DFT results

* HfFePd6 (P4/mmm), on the lattice of HfTiPd6: HSE06 hybrid DFT degree of spin polarisation around EF -6.00 %, highest spin magnetic moment among all atomic sites 3.921 μ_B
* TiNbO4 (#119): GGA-PBEsol degree of spin polarisation around EF 50.83 %, highest spin magnetic moment among all atomic sites 0.385 μ_B
* Ba2CoB2O6 (R-3m), +2.4% biaxial strain in the (0001) plane: GGA-PBEsol degree of spin polarisation around EF -99.95 %, highest spin magnetic moment among all atomic sites 2.580 μ_B, E(ε) − E(0) 12.15 meV per atom, ⟨σ∥⟩ (tension positive) 6.841 GPa
* La3CeCu2O8 (Amm2), at 4 GPa: BEEF-vdW degree of spin polarisation around EF 18.49 %, highest spin magnetic moment among all atomic sites 0.170 μ_B
* Co4In3Ge (#123), external pressure of 10 GPa: GGA-PBEsol degree of spin polarisation around EF 0.49 %
* CoAu3 (#221), lattice parameters set to CoPt3 values: GGA-PBEsol (remark: doubtful) degree of spin polarisation around EF -78.18 %
* CoNi3 (P-6m2), +1.5% biaxial strain in the (0001) plane: HSE06 hybrid DFT degree of spin polarisation around EF -54.24 %, highest spin magnetic moment among all atomic sites 2.155 μ_B; vs experimental value: unstrained CoNi3 (alloy, Fm-3m): ordered moment 1.9 μB (for Co, neutron diffuse scattering)
* CoGaGe (#129), +2.4% biaxial (001) strain at constant perpendicular cell length: DFT-LDA (remark: doubtful: the smearing may have much effect on the result) degree of spin polarisation around EF 0.81 %, highest spin magnetic moment among all atomic sites 0.287 μ_B
* MoNi7 (#225): r2SCAN-L degree of spin polarisation around EF -30.66 %, highest spin magnetic moment among all atomic sites 0.803 μ_B
* Cr2MoZn12 (#87), lattice parameters set to Cr2MoAu12 values: MVS degree of spin polarisation around EF -20.14 %, highest spin magnetic moment among all atomic sites 3.970 μ_B
* TiAg2Al (P4/mmm): HSE12 (remark: doubtful) degree of spin polarisation around EF 5.24 %, elastic constant C12 57.74 GPa
* TmMn2Ge2 (#139), (110) biaxial strain, ε = +3%: GGA-PBEsol degree of spin polarisation around EF -79.14 %, highest spin magnetic moment among all atomic sites 2.138 μ_B, E(ε) − E(0) 20.03 meV per atom, ⟨σ∥⟩ (tension positive) 6.197 GPa; vs experimental value: unstrained TmMn2Ge2 (I4/mmm): ordered moment 6.63 μB (polycrystal, for Tm, 2 K, neutron powder diffraction)
* IrCo3Pt (#160): GGA-PBEsol degree of spin polarisation around EF -26.89 %, highest spin magnetic moment among all atomic sites 1.789 μ_B
* V2OF5 (#5), (001) biaxial strain, ε = -1.2%: r2SCAN meta-GGA degree of spin polarisation around EF 100 %, highest spin magnetic moment among all atomic sites 1.525 μ_B
* HfFe2Al (#123), P4/mmm ordering, 67% unlike pairs: GGA-PBEsol (remark: doubtful) degree of spin polarisation around EF -35.94 %
* Ti3Pd2PtIn3 (#189), uniaxial [0001] strain of +2.4%: HSE06 hybrid DFT (remark: doubtful) degree of spin polarisation around EF -3.36 %, E(ε) − E(0) 3.931 meV per atom, σ (uniaxial, tension positive) 2.891 GPa
* La2Rh4CoAs3 (P-4m2): HSE06 hybrid DFT (remark: doubtful) degree of spin polarisation around EF -35.92 %, highest spin magnetic moment among all atomic sites 2.139 μ_B
* CeRu2As2 (I4/mmm): GGA-PBEsol degree of spin polarisation around EF 46.15 %, highest spin magnetic moment among all atomic sites 0.324 μ_B
* Mn3Pd3Pt2Ni2 (#99): DFT-LDA degree of spin polarisation around EF 0.24 %, highest spin magnetic moment among all atomic sites 3.509 μ_B
* CrMg6 (#225): MS-PBEl (remark: not the ground state; doubtful) degree of spin polarisation around EF -36.88 %
* CaNiO2 (#123), external pressure of 12 GPa: DFT-LDA (remark: doubtful) degree of spin polarisation around EF -23.11 %
* NiAgB2Br8 (P-3m1): vdW-DF-C09 degree of spin polarisation around EF -98.70 %, highest spin magnetic moment among all atomic sites 0.852 μ_B
* FeCl2F6 (#148), lattice parameters set to OsCl2F6 values: rev-vdW-DF2 degree of spin polarisation around EF 93.24 %, highest spin magnetic moment among all atomic sites 2.259 μ_B
* Cs2NaTiCl6 (#225), external pressure of 1.5 GPa: r2SCAN meta-GGA degree of spin polarisation around EF 100 %, highest spin magnetic moment among all atomic sites 0.874 μ_B